r²SCAN predicts that tetragonal CoNiSi2 (P4/mmm) (on the lattice of CoPdSi2) has a magnetic moment of 0.2 μB per atom.

HSEsol gives hexagonal Lu4P2O3 (P-6m2) (on the lattice of La4P2O3) (remark: doubtful: the step to a band edge, which was taken from another method's bands, may not hold here) a calculated E_gap of 0.0 eV.

PBE0 predicts that monoclinic ordered Sn0.5Si0.5O2 (C2) has a calculated minimum direct band gap of 4.960 eV.

PBE gives PtNi2 (I4/mmm) (remark: without LO-TO splitting) a maximum zone-center phonon frequency (no LO-TO splitting) of 246 cm^-1.

MACE-MPA-0 (machine-learned potential) predicts that L21 TaCo2Sn has a lowest optical-branch frequency at the BZ center (negative for an imaginary mode) of 117.5 cm^-1.

PBE0 predicts that BiTeCl (P63mc) (-0.8% biaxial strain in the (0001) plane) has a calculated E_gap of 2.5 eV. As measured, BiTeCl (P63mc) has a band gap of 0.77 eV (an absorption edge that doping may raise slightly, at 5 K, by infrared transmission, on thin flakes).

r²SCAN predicts that cubic ZrSe2 (zirconium diselenide) (Fm-3m) has an average Fermi velocity of 3.213 10⁵ m/s, a stiffness matrix element C11 of 179.0 GPa, a stiffness matrix element C12 of 46.18 GPa and a stiffness matrix element C44 of -2.62 GPa.

LAK predicts that cubic silver(I) oxide (-0.8% biaxial strain in the (001) plane) has a calculated E_gap of 0.3 eV. Experimentally, unstrained Ag2O (Pn-3m) has a band gap of 1.2 eV.